DFT (PBE) gives tetragonal intermetallic Y2CoGa8 in P4/mmm an average volume per atom of 18.3 Å^3/atom.
PET-OMAD-S (machine-learned potential) predicts that hexagonal As1 Ni2 P1 in P-6m2 (+3% biaxial strain parallel to (0001)) has an average volume per atom of 13.5 Å^3/atom.
DFT (PBE) gives w-aluminium nitride an average volume per atom of 10.7 Å^3/atom. When AlN (P63mc) is measured, the volume is 10.43 Å³/atom (diffraction).
r2SCAN meta-GGA gives γ′-AlPt3 an average volume per atom of 14.7 Å^3/atom.
DFT (PBEsol) gives cubic intermetallic VCr in Pm-3m an average volume per atom of 11.9 Å^3/atom.
optB86b-vdW predicts that B2 YZn in Pm-3m has an average volume per atom of 22.2 Å^3/atom. Measurements on it find a volume of 22.90 Å³/atom (diffraction).
DFT (PBE) gives tetragonal monostrontium ruthenate in I4/mcm (-1.2% biaxial strain parallel to (001)) an average volume per atom of 12.2 Å^3/atom. In the lab, unstrained SrRuO3 (Pnma) shows a volume of 12.08 Å³/atom (diffraction).
PBE+D3 predicts that hexagonal carborundum (SiC) in P63/mmc has an average volume per atom of 8.4 Å^3/atom. When SiC (24-layer polytype, R3m) is measured, the volume is 10.37 Å³/atom (diffraction).